Volume, by material and method

TeO2 (P41212). Calculations give 16.85 Å³/atom with r2SCAN+rVV10. In the lab it is 14.70 Å³/atom (diffraction) and 14.66 Å³/atom (diffraction).

C10H8Cl2Cu2N2 (P-1). Calculations give 11.08 Å³/atom with r2SCAN+rVV10, 11.28 Å³/atom with HSE06+D3(BJ) and 11.32 Å³/atom with rVV10. Experiment gives 11.92 Å³/atom (293 K, diffraction).

B2 CuBe. Calculations give 9.78 Å³/atom with DFT (PBE), 9.55 Å³/atom with DFT (r2SCAN) and 9.438 Å³/atom with DFT (PBEsol). Measurements give 9.82 Å³/atom (diffraction).

Li2FeSiO4 (Pmn21). Calculations give 10.56 Å³/atom with DFT (PBE), 10.2 Å³/atom with DFT (r2SCAN) and 10.15 Å³/atom with r2SCANh. Measurements give 10.44 Å³/atom (diffraction).

C2H14Mn2N2O10P2 (P1). Calculations give 8.46 Å³/atom with r2SCAN+U+rVV10. Measurements give 8.48 Å³/atom (294 K, diffraction).

C2H4N4O (P21/c). Calculations give 9.37 Å³/atom with r2SCAN+rVV10. Experiment gives 10.02 Å³/atom (100 K, diffraction).

K2(HCO3)F·H2O (P21/m). Calculations give 12.67 Å³/atom with DFT (r2SCAN) and 12.32 Å³/atom with r2SCAN+rVV10. Measurements give 12.69 Å³/atom (173 K, diffraction).

Au3Sb2F18 (P21/c). Calculations give 13.92 Å³/atom with r2SCAN+rVV10. Experiment gives 14.48 Å³/atom (diffraction).

C16H22Br2N2 (P-1). Calculations give 9.34 Å³/atom with r2SCAN+rVV10. In the lab it is 9.96 Å³/atom (298 K, diffraction).

trirutile Cr2WO6 (P42/mnm). Calculations give 10.97 Å³/atom with PBE+U. Experiment gives 10.35 Å³/atom (diffraction).

C6N12O16 (P21/c). Calculations give 12.02 Å³/atom with HSE06+D3, 11.63 Å³/atom with rVV10 and 11.78 Å³/atom with r2SCAN+D3(BJ)-ATM. In the lab it is 12.14 Å³/atom (298 K, diffraction).

ZrTe (P-6m2). Calculations give 22.95 Å³/atom with DFT (LDA), 24.27 Å³/atom with DFT (r2SCAN) and 24.25 Å³/atom with DFT (PBE). In the lab it is 23.68 Å³/atom (diffraction) and 23.63 Å³/atom (diffraction).

C14H18O10S2 (P-1). Calculations give 9.8 Å³/atom with r2SCAN+rVV10. Measurements give 10.36 Å³/atom (150 K, diffraction) and 10.56 Å³/atom (296 K, diffraction).

Ca2[B3O3(OH)6](OH)·3H2O (P-1). Calculations give 7.95 Å³/atom with DFT (r2SCAN). Experiment gives 8.11 Å³/atom (diffraction).

edgarbaileyite (Hg6Si2O7). Calculations give 17.06 Å³/atom with DFT (r2SCAN), 18.28 Å³/atom with DFT (PBE) and 16.85 Å³/atom with DFT (PBEsol). In the lab it is 16.74 Å³/atom (diffraction).

C6H6O4 (P21). Calculations give 9.533 Å³/atom with SevenNet-0+D3(BJ) (machine-learned potential), 9.272 Å³/atom with r2SCAN+D3(BJ)-ATM and 9.143 Å³/atom with r2SCAN+D3(BJ). Measurements give 9.73 Å³/atom (173 K, diffraction).